Simulation summary

Compound & Space group & System & observed & Functional & Remark & Result \\
\hline
CuZnSi & F-43m & - & - & SevenNet-l3i5 (machine-learned potential) & - & K_0 87 GPa \\
Cu4SnIn & F-43m & - & - & r2SCAN & - & a-axis lattice constant 7.116 angstrom; mean distance d_avg of the 16 nearest atoms from the Sn site 2.983 angstrom \\
Mo2AlRh & Cmmm & - & - & HISS & doubtful & electronic density of states near the Fermi level (within about 0.2 eV) 0.449 states/eV per atom; ⟨v_F⟩ 6.066 10⁵ m/s \\
AlIn2LiCl6 & Fm-3m & - & - & LDA & - & directionally averaged hole effective mass (harmonic mean) 0.705 m_e \\
wurtzite InN & P6_3mc & - & band gap = 0.7 eV (approximate) & r2SCAN & doubtful: the gap is so narrow that the bands may be crossed or inverted & calculated direct band gap 0.076 eV \\
Hf2SiGe3N8 & C2/m & - & - & TM & doubtful: the gap is so narrow that the bands may be inverted & directionally averaged hole effective mass (harmonic mean) 0.416 m_e \\
HgCu2GeS2Te2 & C2 & -2% biaxial strain in the (010) plane & - & HISS & - & calculated direct band gap 1.143 eV; ΔE vs. the undeformed cell 4.583 meV per atom; average in-plane normal stress (+ tensile, − compressive) -1.550 GPa \\
wurtz-stannite GaCd2AgSe4 & - & - & band gap = 1.7 eV (293 K, optical absorption edge) & HISS & - & calculated E_gap 1.97 eV \\
AlPtV & F-43m & - & - & HISS & - & calculated E_gap 1.51 eV \\
chalcopyrite InAgS2 & I-42d & +4.5% shear strain between [100] and [001] & - & CHGNet 0.3.0 (machine-learned potential) & without LO-TO splitting & highest Γ-point phonon frequency 238 1/cm \\
ordered Zr0.5Hf0.5Zn2 & F-43m & - & - & MACE-MPA-0 (machine-learned potential) & - & K_0 101 GPa \\
RuSrTeO6 & P312 & - & - & r2SCAN+SOC & - & max. atomic spin moment m_s 1.521 Bohr magnetons; largest orbital moment magnitude on any atom 0.030 Bohr magnetons \\
ZnCaO2 & P-4m2 & - & - & PBEsol & - & calculated direct band gap 1.820 eV \\
Cu3TlO2 & P-3m1 & - & - & r2SCAN & doubtful: it relaxed to a cell whose proportions differ from the given one's by over 8% & conduction-band effective mass 0.47 m_e \\
ZnCs4Sb2 & R-3m & - & - & HSE06 & - & calculated E_gap 1.37 eV \\
Ga2BP3 & P3m1 & -1.2% uniaxial strain along [0001] & - & evGW0@r2SCAN & - & calculated direct band gap 1.806 eV \\